| Compound | Space group | Case | Theory | Remark | Result | expt. |
|---|---|---|---|---|---|---|
| WHfSTe3 | P-3m1 | - | rev-vdW-DF2 | - | volume 25.5 Å^3/atom | - |
| FeRhSc | #74 | - | PBE | - | a-axis lattice constant 4.823 angstrom; b lattice parameter 5.386 angstrom; unit cell dimension c 7.146 angstrom; D_calc 7.289 g cm⁻³; mean nearest-neighbor separation 2.614 angstrom; minimum distance from Fe to its nearest neighbors 2.411 angstrom | - |
| boron nitride (BN) | #187 | at 1 GPa | HSE06@PBE | - | calculated energy gap 5.61 eV | BN (P-6m2) at ambient pressure: optical gap 6.04 eV (deep-UV cryogenic micro-photoluminescence of the exciton) |
| NiAs-type CrSb | P63/mmc | at 2.5 GPa | LDA | doubtful | average Fermi velocity 3.373 10⁵ m/s | - |
| alpha-tin monoxide | - | - | r2SCAN | doubtful: it includes the strain energy of another functional's geometry | heat of formation -1.35 eV atom⁻¹ | formation enthalpy -280.7 kJ/mol (298 K) |
| Cd3ZnSe4 | P21 | +1% uniaxial strain along [001] | PBE | - | electron effective mass 0.08 mₑ | - |
| cobalt orthosilicate (Co2SiO4) | #227 | at 8 GPa | PET-OMat-S (machine-learned potential) | - | volume 9.5 Å^3/atom | Co2SiO4 (Pnma) at ambient pressure: volume 10.56 Å³/atom (diffraction) |
| alpha-manganese selenide | - | - | PBE+U | not the ground state | magnetic moment 2.50 μ_B/atom | - |
| Ge6SeTe5 | #8 | +2% biaxial strain in the (001) plane, other dimensions held | PBEsol | - | hole effective mass mh* harmonically averaged over directions 0.182 mₑ | - |
| Ga3Al2Sb3Bi2 | R3m | - | PET-OMat-S (machine-learned potential) | - | c44 22.73 GPa | - |
| NbSe8W3 | #25 | -1% biaxial strain in the (010) plane | LDA | - | volume 19.5 Å^3/atom | - |
| gallium arsenide (GaAs) | - | -2.4% biaxial strain in the (001) plane, other dimensions held | PBE | - | mean nearest-neighbor separation 2.449 angstrom; minimum distance from Ga to its nearest neighbors 2.449 angstrom; d_max from Ga to its first coordination shell 2.449 angstrom | - |
| AsIn4P2Sb | #160 | +0.8% biaxial strain in the (0001) plane | LAK | - | volume 30.5 Å^3/atom | - |
| AsPPt10Tl2 | #47 | -1.6% uniaxial strain along [100] | PET-OMAD-S (machine-learned potential) | - | total energy per atom referenced to zero strain 1.424 meV/atom; uniaxial stress (+ tensile, − compressive) -1.742 GPa | - |
| L21 Co2FeGe | - | - | SCAN | doubtful | density of states within about 0.2 eV of the Fermi energy 0.162 states/eV per atom; spin polarization P close to the Fermi level 81.96 % | - |
| AuCu3-type Sn3Th | - | - | r²SCAN+SOC | - | volume 26.7 Å^3/atom | volume 26.31 Å³/atom (diffraction) |
| AsSbSeTe2 | - | 2D form | HSEsol | - | ionization energy 5.33 eV | - |
| AlGaSb2 | #160 | +2% biaxial strain in the (0001) plane | PBEsol | - | lowest zone-center optical phonon frequency (negative if imaginary) 43.46 cm^-1 | - |
| WSeTe | - | sheet, +3% biaxial strain in its plane | PBEsol | doubtful | ionization energy 4.75 eV | - |
| BiTe | Fm-3m | +1.5% biaxial strain in the (110) plane | LDA | - | volume 32.9 Å^3/atom | unstrained BiTe (Fm-3m): volume 33.85 Å³/atom (diffraction) |
| Ag7Au | #25 | - | PBE | doubtful: it includes the strain energy of another functional's geometry | heat of formation 0.01 eV atom⁻¹ | - |
| FeCo | P-6m2 | - | SevenNet-l3i5 (machine-learned potential) | - | volume 11.0 Å^3/atom | FeCo (Pm-3m): volume 11.66 Å³/atom (diffraction) |
| hafnium titanate (HfTiO4) | #26 | +0.75% biaxial strain in the (100) plane | PET-OMAD-S (machine-learned potential) | - | volume 18.5 Å^3/atom | - |
| CdHg2Te3 | #5 | +2.4% biaxial strain in the (001) plane | PBE | - | volume 34.9 Å^3/atom | - |
| PtS2Se2Sn | - | 2D form, +1.2% biaxial strain in its plane | PBE | doubtful | ionization energy 6.02 eV | - |
| Ba2O6SnTi | #123 | - | PBE | - | a-axis lattice constant 4.119 angstrom; unit cell dimension c 8.197 angstrom; D_calc 6.414 g cm⁻³; mean nearest-neighbor separation 2.192 angstrom; minimum distance from Ba to its nearest neighbors 2.860 angstrom; d_max from Ba to its first coordination shell 2.951 angstrom | - |
| NiPd5Te6 | #164 | on the lattice of Cr5NiTe6 | r2SCAN | - | calculated energy gap 0.00 eV | - |
| AlCNbTi | #164 | - | PBE | doubtful: it includes the strain energy of another functional's geometry | heat of formation -0.66 eV atom⁻¹ | - |
| P2S3Ti3 | #189 | -1.5% biaxial strain in the (0001) plane | PBE | - | volume 16.6 Å^3/atom | - |
| CdMg2Te5Zn2 | #44 | +1.5% biaxial strain in the (010) plane | PBEsol | - | volume 31.8 Å^3/atom | - |
| CaCoO2 | #123 | - | MACE-MPA-0 (machine-learned potential) | - | volume 12.3 Å^3/atom | - |
| Cr4GeO8 | C2/m | - | r2SCAN | - | largest single-site spin moment (m_max) 2.930 μB | - |